Sn3S2Se4 [P3m1], Hf substituting for Sn (site 3 of 3), 1 in 12 by HSE06 → calculated largest energy gap near the Fermi level 0.980 eV, calculated HOMO-LUMO gap 0.980 eV
monoclinic In3GaPSbAs2 [Pm] by PET-OMAD-S (machine-learned potential) → ΔEf -0.17 eV/atom
ε-MoO3, neutral Mo-site vacancy, supercell of 32 atoms by HSE03 → calculated largest energy gap near the Fermi level 1.653 eV, calculated HOMO-LUMO gap 1.367 eV [expt.: undoped MoO3 (α, orthorhombic): band gap 3.0 eV (bulk, approximate value)]
ZrS2, neutral S-on-Zr antisite defect in a sheet, in-plane strain εxx = εyy = -0.75%, 36 atoms per cell by LDA (remark: doubtful) → electron affinity (EA) 5.51 eV
tetragonal GeS2 [I-42d] by PBEsol → cell volume per atom 23.3 Å^3/atom [expt.: volume 22.88 Å³/atom (diffraction)]
CaCu5-type YCo5, Zn dopant on a Co site (6-fold site), 3.33% Zn substitution by PBEsol → unit-cell edge length a 4.840 Å, cell parameter along the c axis 3.892 Å, average nearest-neighbor distance at the 6-coordinate dopant site 2.422 Å, change in cell volume per atom 0.474 %
(010)-oriented Pt2Mo-type VNi2 surface [Immm], thickness t = 8.8 Å by revPBE → electronic density of states near the Fermi level (within about 0.2 eV) 1.253 states/eV per atom
trigonal Hf4Se3Te5 [P3m1], I dopant on a Te site (site 1 of 5), 1 out of 15 by MS2 → electronic density of states near the Fermi level (within about 0.4 eV) 0.263 states/eV per atom
HfNbC2 [Pmmm], Zr substituting for Hf, under +0.8% of biaxial strain in the (100) plane ({110} on the underlying cubic axes), 1 in 8 by PBE → unit-cell edge length a 3.216 Å, b lattice parameter 3.253 Å, cell parameter along the c axis 4.589 Å, average nearest-neighbor distance at the 6-coordinate dopant site 2.303 Å, change in cell volume per atom 0.126 %
monoclinic ZnN4H8Br2 [C2/m] by r2SCAN → unit-cell edge length a 9.309 Å, b lattice parameter 8.257 Å, cell parameter along the c axis 4.179 Å
(11-20)-oriented rhombohedral InGaPAs surface [R3m], thickness t = 4.1 Å by PW91 → surface formation energy 0.41 J/m2
cubic Al3GaSb4 [P-43m] by PBEsol → cell volume per atom 29.2 Å^3/atom
WMoS2Te2 [P3m1], neutral W vacancy, 24-atom cell, from the pure elements by MACE-MPA-0 (machine-learned potential) (remark: doubtful: it includes the strain energy of another functional's geometry) → formation energy E_f 1.91 eV
(11-20)-oriented hexagonal CdTe surface, thickness t = 13.8 Å by HSE06@PBE → calculated band gap 2.07 eV [expt.: CdTe (P63mc): band gap 1.47 eV (film, UV-Vis absorption)]
trigonal Mg2ZnO3 [P-3m1], Ag dopant on a Zn site, 1 out of 4 by PBEsol → calculated largest energy gap near the Fermi level 1.656 eV, calculated HOMO-LUMO gap 0.000 eV
InGa3P2As2 [Fmm2] by r2SCAN → cell volume per atom 22.8 Å^3/atom
rhombohedral Cd2Hg5Te7 [R3m] by PET-OMat-S (machine-learned potential) → K0 34 GPa
monoclinic NaLiGe2Ta2O10 [C2] by PBE0 → calculated band gap 5.79 eV
Ge4SSe2Te, sheet by r2SCAN (remark: doubtful: it includes the strain energy of another functional's geometry) → ΔEf -0.08 eV/atom
RbAuI3 [C2/m], (010) surface, 11.8 Å film by SCAN (remark: doubtful: it includes the strain energy of another functional's geometry) → surface formation energy 0.13 J/m2
Nb2W2MoS10 [Cm], sheet, 2 layers by r2SCAN+D3(BJ) → cleavage energy 0.50 J/m2
In4Se3S [Cm], sheet, 1 layer by PBE+D3(BJ) → harmonic mean of the directional hole effective masses 3.565 m₀
monoclinic Hf3ZrS5Se3 [Pm], P dopant on a S site (site 3 of 5), 1 out of 10 by PBE+D3(BJ) → substitution energy 2.47 eV
(110)-oriented tetragonal Mg2SnZnO4 surface [I4mm], thickness t = 6.5 Å by PBE → calculated lowest direct band-gap energy E_dir 2.160 eV
orthorhombic Sc2Ta2Al3 [Cmmm] by PBEsol → unit-cell edge length a 5.230 Å, b lattice parameter 9.058 Å, cell parameter along the c axis 5.265 Å
CoAl [R-3m], neutral Co vacancy, 32-atom cell, Co-rich by SevenNet-l3i5 (machine-learned potential) → formation energy E_f 1.17 eV
tetragonal MgIn3 [I4/mmm] by PBE → cell volume per atom 25.5 Å^3/atom
(11-20)-oriented rhombohedral Ga4AlP2As3 surface [R3m], thickness t = 5.9 Å by r2SCAN (remark: doubtful: it includes the strain energy of another functional's geometry) → surface formation energy 0.85 J/m2
rhombohedral BiAlO3, Sn dopant on an Al site, 12.5% Sn substitution by PBEsol → unit-cell edge length a 5.421 Å, cell parameter along the c axis 13.39 Å, average nearest-neighbor distance at the 6-coordinate dopant site 2.039 Å, change in cell volume per atom 3.282 %
(111)-oriented L12 La3In surface, thickness t = 14.7 Å by PBE → surface formation energy 0.74 J/m2
(010)-oriented monoclinic Sb4S3Te3 surface [C2/m], thickness t = 4.1 Å by PBEsol (remark: doubtful: it includes the strain energy of another functional's geometry) → surface formation energy 0.33 J/m2
(11-20)-oriented trigonal GeC5 surface [P3m1], thickness t = 5.5 Å by r2SCAN → ionization potential (IP) 5.05 eV